First-principles data

Task: estimate the r²SCAN result for the Ta-Au-In compound Ta₆AuIn [Pm-3].
Answer: volume 18.1 Å³ per atom

Task: estimate the HSE06 result for glaserite-type Na₂BaMgP₂O₈ [P-3m1].
Answer: calculated least direct gap 6.88 eV, density 3.84 g/cm³ and energy above competing phases -18 meV/atom

Task: estimate the r²SCAN result for Zr₂N₂Se [P6₃/mmc].
Answer: electronic permittivity by r2SCAN 9.34

Q: What does r²SCAN give for RbAu (rubidium auride) [Pm-3m]?
A: The volume is 34.4 Å³ per atom.
Experiment gives it a volume of 34.64 Å³/atom (diffraction).

Q: What does r²SCAN give for ICl₃ (iodine(III) chloride) [P-1]?
A: The electronic permittivity by r2SCAN is 4.21.

Q: What does r²SCAN give for potassium lanthanum cadmium oxide (KLaCd₂O₄) [P-3m1]?
A: The electron effective mass is 0.34 electron masses.

Q: What does r²SCAN give for terbium antimonide (Tb₄Sb₃) [I-43d]?
A: The formation energy is -1.20 eV per atom.

Q: What does r²SCAN give for Y4Ge3 [I-43d]?
A: The formation energy is -1.01 eV per atom.

Q: What does HSE06 give for Sr₂KNF₂ [P-3m1]?
A: The calculated band gap is 2.41 eV.

Task: estimate the PBEsol result for the Mg-Pt-Ga compound MgPtGa [F-43m] (wavelength: 633, thickness: 10).
Answer: chroma C* 13, share of sunlight that a flat surface absorbs 25 %, transmittance of daylight through a film 10 nm thick 40 %, width of the hyperbolic range of photon energy 0.00 eV, contrast of the reflectance between polarisations at 633 nm 0 points and mean absorption of a small sphere in water from 400 to 700 nm 29.5 μm² per μm³

Q: What does r²SCAN give for Rb2Li3GaO4 [Ibam]?
A: The formation energy is -1.93 eV per atom.

Task: estimate the HSE06 result for CdAsP [I212121].
Answer: calculated band gap 1.14 eV

Task: estimate the r²SCAN result for CdLi₂GeO₄ [I-42m] (remark: without LO-TO splitting).
Answer: highest zone-center phonon 737 cm⁻¹

Task: estimate the r2SCAN, for the best-conducting or the mean polarisation result for yttrium nickel aluminum germanide (YNiAl₄Ge₂) [R-3m] (wavelength: 633, thickness: 10).
Answer: energy of the lowest plasmon for the best-conducting or the mean polarisation 15.89 eV

Task: estimate the r²SCAN result for NaC4N3 [P-1] (remark: without LO-TO splitting).
Answer: highest zone-center phonon 2303 cm⁻¹

Task: estimate the r2SCAN+rVV10 result for cesium scandium fluoride (CsScF₃) [P6₃/mmc].
Answer: formation energy -3.36 eV per atom

Task: estimate the r²SCAN result for europium titanium nitride (EuTiN₂) [R-3m].
Answer: formation energy -1.54 eV per atom

Q: What does the Bethe-Salpeter equation (on r2SCAN's bands) give for LiGaO₂ (lithium metagallate) [P-4m2]?
A: The binding energy of the lowest singlet exciton by the Bethe-Salpeter equation is 0.517 eV, the height of the first bright exciton above the lowest singlet is 0.000 meV, the total oscillator strength of the first bright exciton is 2.87 per nm³ and the height of the lowest singlet exciton above the lowest triplet is 106.3 meV.

Task: estimate the PET-MAD, Reuss's bound at 300 K (on a structure that the potential relaxed and DFT didn't) result for Zr₂PN [P6₃/mmc].
Answer: Reuss bulk modulus at 300 K by a learned potential 152 GPa

Q: What does r2SCAN+rVV10 give for Ga₃Te₄Cl [Cm]?
A: The density is 5.04 g/cm³, the energy above competing phases is 14 meV/atom and the cohesive energy is 3.11 eV/atom.

Task: estimate the r2SCAN, of the electrons alone, at long wavelengths result for rubidium mercury fluoride (Rb₂HgF₄) [I4/mmm].
Answer: birefringence 0.040 and refractive index 1.547

Q: What does r2SCAN+D4 give for As₂SeS₂ [Pna2₁]?
A: The formation energy is -0.16 eV per atom.

Task: estimate the r²SCAN result for CaCu5-type Pt₅Sr.
Answer: formation energy -0.60 eV per atom

Q: What does r²SCAN give for hafnium titanium boride (HfTiB₄) [P6/mmm]?
A: The calculated band gap is 0.00 eV.